Compound & Symmetry & Theory & Result & observed \\
\hline
Li3Sr2C6O6N6F & P63/m & r2SCAN meta-GGA & electron density of states mass 11 m_e; effective density of conduction states at 300 K 9.8e+20 per cm³; distance to the next conduction band 0.00 eV; hole mass 4.5 m_e; hole density of states mass 8.1 m_e; effective density of valence states at 300 K 5.8e+20 per cm³ & - \\
Y6PtI10 & P-1 & r2SCAN+rVV10 & electron density of states mass 1.5 m_e; effective density of conduction states at 300 K 4.5e+19 per cm³; distance to the next conduction band 0.11 eV; hole mass 1.7 m_e; hole density of states mass 2.5 m_e; effective density of valence states at 300 K 9.9e+19 per cm³ & - \\
Mn7F16 & R-3 & r2SCAN+U & electron density of states mass 13 m_e; effective density of conduction states at 300 K 1.1e+21 per cm³; distance to the next conduction band of its spin 0.00 eV; hole mass 7.9 m_e; hole density of states mass 10 m_e; effective density of valence states at 300 K 8.3e+20 per cm³ & - \\
C13H9ClN4OS & P-1 & r2SCAN+rVV10 & electron density of states mass 6.4 m_e; effective density of conduction states at 300 K 4.1e+20 per cm³; distance to the next conduction band 0.18 eV; hole mass 21 m_e; hole density of states mass 8.8 m_e; effective density of valence states at 300 K 6.5e+20 per cm³ & - \\
SrAsH & #11 & r2SCAN meta-GGA & electron density of states mass 0.76 m_e; effective density of conduction states at 300 K 1.7e+19 per cm³; distance to the next conduction band 0.00 eV; hole mass 0.46 m_e; hole density of states mass 0.62 m_e; effective density of valence states at 300 K 1.2e+19 per cm³ & - \\
Au3Rb2FrP2 & #166 & r2SCAN+rVV10 & electron density of states mass 0.86 m_e; effective density of conduction states at 300 K 2e+19 per cm³; distance to the next conduction band 0.25 eV; hole mass 0.76 m_e; hole density of states mass 2.0 m_e; effective density of valence states at 300 K 7.2e+19 per cm³ & - \\
Cd5TeS4 & P3m1 & r2SCAN+rVV10 & electron density of states mass 0.14 m_e; effective density of conduction states at 300 K 1.3e+18 per cm³; distance to the next conduction band 0.26 eV; hole mass 0.74 m_e; hole density of states mass 1.1 m_e; effective density of valence states at 300 K 3e+19 per cm³ & - \\
2H-copper aluminum oxide & - & r2SCAN meta-GGA & electron density of states mass 0.87 m_e; effective density of conduction states at 300 K 2e+19 per cm³; distance to the next conduction band 1.29 eV; hole mass 3.4 m_e; hole density of states mass 26 m_e; effective density of valence states at 300 K 3.2e+21 per cm³ & CuAlO2 (delafossite 3R, R-3m): hole mass 0.9 m_e (single crystal, in the basal plane, 300 K, ARPES) \\
marcasite sodium superoxide & - & r2SCAN meta-GGA & electron density of states mass 23 m_e; effective density of conduction states at 300 K 2.8e+21 per cm³; distance to the next conduction band of its spin 0.00 eV; hole mass 13 m_e; hole density of states mass 15 m_e; effective density of valence states at 300 K 1.5e+21 per cm³ & - \\
Ho3Se4O12F & #186 & r2SCAN meta-GGA & electron density of states mass 11 m_e; effective density of conduction states at 300 K 8.7e+20 per cm³; distance to the next conduction band 0.03 eV; hole mass 2.5 m_e; hole density of states mass 2.4 m_e; effective density of valence states at 300 K 9.2e+19 per cm³ & - \\
body-centered tetragonal lithium boron nitride & - & r2SCAN meta-GGA & electron density of states mass 1.5 m_e; effective density of conduction states at 300 K 4.6e+19 per cm³; distance to the next conduction band 0.00 eV; hole mass 2.4 m_e; hole density of states mass 12 m_e; effective density of valence states at 300 K 9.9e+20 per cm³ & - \\
ordered PbSe0.2S0.8 & #12 & r2SCAN+rVV10 & electron density of states mass 0.42 m_e; effective density of conduction states at 300 K 6.8e+18 per cm³; distance to the next conduction band 1.26 eV; hole mass 0.16 m_e; hole density of states mass 0.35 m_e; effective density of valence states at 300 K 5.3e+18 per cm³ & - \\
LiCs2AsI6 & #225 & r2SCAN+rVV10 & electron density of states mass 0.89 m_e; effective density of conduction states at 300 K 2.1e+19 per cm³; distance to the next conduction band 1.32 eV; hole mass 1.1 m_e; hole density of states mass 4.3 m_e; effective density of valence states at 300 K 2.2e+20 per cm³ & - \\
BiCs3O4 & #44 & r2SCAN+rVV10 & electron density of states mass 0.59 m_e; effective density of conduction states at 300 K 1.1e+19 per cm³; distance to the next conduction band 2.23 eV; hole mass 8.5 m_e; hole density of states mass 15 m_e; effective density of valence states at 300 K 1.4e+21 per cm³ & - \\
SnScRbI6 & #149 & r2SCAN+rVV10 & electron density of states mass 15 m_e; effective density of conduction states at 300 K 1.5e+21 per cm³; distance to the next conduction band 0.00 eV; hole mass 4.7 m_e; hole density of states mass 6.3 m_e; effective density of valence states at 300 K 3.9e+20 per cm³ & - \\
MgCrV(PO4)2F2 & P1 & r2SCAN+U & electron density of states mass 4.6 m_e; effective density of conduction states at 300 K 2.5e+20 per cm³; distance to the next conduction band of its spin 1.00 eV; distance to the conduction bottom of the other spin 1.29 eV; hole mass 43 m_e; hole density of states mass 15 m_e & - \\
CuGdSrTeSe2 & #63 & r2SCAN+rVV10 & electron density of states mass 0.94 m_e; effective density of conduction states at 300 K 2.3e+19 per cm³; distance to the next conduction band of its spin 0.23 eV; hole mass 0.60 m_e; hole density of states mass 1.1 m_e; effective density of valence states at 300 K 3.1e+19 per cm³ & - \\
TmGdRb2S4 & #164 & r2SCAN+rVV10 & electron density of states mass 1.2 m_e; effective density of conduction states at 300 K 3.3e+19 per cm³; distance to the next conduction band of its spin 0.03 eV; hole mass 1.1 m_e; hole density of states mass 3.4 m_e; effective density of valence states at 300 K 1.6e+20 per cm³ & - \\
Pm2PrRb3O6 & #12 & r2SCAN meta-GGA & electron density of states mass 1.3 m_e; effective density of conduction states at 300 K 3.9e+19 per cm³; distance to the next conduction band 0.73 eV; hole mass 3.1 m_e; hole density of states mass 9.8 m_e; effective density of valence states at 300 K 7.7e+20 per cm³ & - \\
HfNa2Si4O11 & #15 & r2SCAN meta-GGA & electron density of states mass 0.52 m_e; effective density of conduction states at 300 K 9.4e+18 per cm³; distance to the next conduction band 1.05 eV; hole mass 6.3 m_e; hole density of states mass 6.4 m_e; effective density of valence states at 300 K 4e+20 per cm³ & - \\
InFeF6 & #163 & r2SCAN+U & electron density of states mass 30 m_e; effective density of conduction states at 300 K 4.1e+21 per cm³; distance to the next conduction band of its spin 0.00 eV; hole mass 19 m_e; hole density of states mass 20 m_e; effective density of valence states at 300 K 2.3e+21 per cm³ & - \\
Fe12Co2Zn3O24 & #44 & r2SCAN+U & electron density of states mass 6.0 m_e; effective density of conduction states at 300 K 3.7e+20 per cm³; distance to the next conduction band of its spin 0.00 eV; distance to the conduction bottom of the other spin 1.02 eV; hole mass 6.0 m_e; hole density of states mass 4.4 m_e & - \\
LiFe2OF5 & Pc & r2SCAN+U & electron density of states mass 16 m_e; effective density of conduction states at 300 K 1.6e+21 per cm³; distance to the next conduction band of its spin 0.00 eV; distance to the conduction bottom of the other spin 0.10 eV; hole mass 7.3 m_e; hole density of states mass 7.1 m_e & - \\
AlTl3Cl6 & #36 & r2SCAN+rVV10 & electron density of states mass 0.98 m_e; effective density of conduction states at 300 K 2.4e+19 per cm³; distance to the next conduction band 0.30 eV; hole mass 9.8 m_e; hole density of states mass 14 m_e; effective density of valence states at 300 K 1.3e+21 per cm³ & - \\